Simulation summary

At the HSE06 level, Bi2MnAlO6 (bismuth manganese aluminum oxide) (#123) (under 8 GPa) shows a highest spin magnetic moment among all atomic sites of 3.241 Bohr magnetons.
At the PBE level, goethite (FeHO2) (#62) ((001)-plane biaxial strain: +0.75%) (remark: not the ground state) shows a highest spin magnetic moment among all atomic sites of 3.643 Bohr magnetons and an average of the two in-plane principal stresses (tension taken as positive) of 1.065 GPa. In the lab, FeHO2 (Pnma) shows an ordered moment of 4.45 μB (for Fe, at 15 K, by neutron diffraction, on a powder).
At the PBEsol level, Mn3TeO6 (R-3) (-0.5% uniaxial strain along [11-20]) shows a highest spin magnetic moment among all atomic sites of 4.430 Bohr magnetons, a strain energy of 0.149 meV per atom and a σ (uniaxial, tension positive) of -0.623 GPa.
According to PBE, Ca2Co7P4 (Pmn21) has a highest spin magnetic moment among all atomic sites of 0.380 Bohr magnetons.
According to PBE, Sc3TiN4 (scandium titanium nitride) (#221) (using the YSc3N4 cell parameters) has a highest spin magnetic moment among all atomic sites of 0.000 Bohr magnetons.
According to r2SCAN0, NiSnI6 (nickel tin iodide) (#146) has a highest spin magnetic moment among all atomic sites of 1.590 Bohr magnetons.
At the BLYP level, ZnNiO2 (zinc nickel oxide) (#166) (using the CdNiO2 cell parameters) shows a highest spin magnetic moment among all atomic sites of 1.543 Bohr magnetons.
At the PBEsol level, As3Mn4Na4P (#99) ((100) biaxial strain, ε∥ = +1.6%, ε⊥ = 0) shows a highest spin magnetic moment among all atomic sites of 3.339 Bohr magnetons, a strain energy of 2.775 meV per atom and an average of the two in-plane principal stresses (tension taken as positive) of 1.573 GPa.
According to PBEsol, the Fe-Co-Mn-Ni compound Fe2Co3MnNi2 (#47) has a highest spin magnetic moment among all atomic sites of 2.871 Bohr magnetons.
At the HSE06 level, Cu2Sc3GaO8 (copper scandium gallium oxide) (#166) ((11-20)-plane biaxial strain: -1.5%) shows a highest spin magnetic moment among all atomic sites of 0.795 Bohr magnetons.
At the PBE+U level, Na2CoV2O7 (sodium cobalt vanadium oxide) (#113) shows a highest spin magnetic moment among all atomic sites of 2.670 Bohr magnetons.
According to PBE, Zr10CrSb5 (zirconium chromium antimonide) (#97) has a highest spin magnetic moment among all atomic sites of 1.070 Bohr magnetons.